DFT results

1. Na₂CdSnS₄ (No. 5), geometry optimized at the r²SCAN+rVV10 level: HSE06 with spin-orbit coupling calculated electronic band gap 2.97 eV
2. Tl₂BiP₂S₇ (No. 15), geometry optimized at the r²SCAN+rVV10 level: G0W0 from HSE06 calculated electronic band gap 3.32 eV
3. spinel HgCr₂S₄: optB88-vdW (remark: without LO-TO splitting) highest-frequency Γ mode without LO–TO splitting 370 1/cm
4. KFeO₂ (No. 61): vdW-DF3-opt2 (remark: in its own antiferromagnetic order) net magnetic moment μ 0.00 μ_B/atom
5. NaInTe₂ (No. 140): revPBE enthalpy of formation -0.59 eV/atom
6. rutile-type MnF₂: PBE static relative permittivity 9.5
7. orthorhombic Mo₂C: SCAN a-axis lattice constant 4.699 Å, unit-cell edge length b 6.041 Å, lattice parameter c 5.204 Å; vs measured: a = 4.731 Å (powder XRD, on the paper's own axes)
8. lawsonite (CaAl₂Si₂O₇(OH)₂·H₂O) (No. 63): r2SCAN+D4 enthalpy of formation -2.60 eV/atom; vs measured: formation enthalpy -4869.1 kJ/mol for CaAl2Si2O7(OH)2(H2O), or -2.6561 eV/atom (lawsonite, 298 K)
9. MoI₂ (No. 64): HSE06+D3 enthalpy of formation -0.37 eV/atom; vs measured: formation enthalpy -105 kJ/mol
10. La₂Ti₂O₇ (No. 4): r2SCAN+rVV10 cohesive energy per atom 7.18 eV/atom
11. D023 HfAl₃: B3LYP volume 17.4 Å³/atom
12. α-CsPbCl₃: rVV10 volume 36.6 Å³/atom; vs measured: volume 35.22 Å³/atom (diffraction)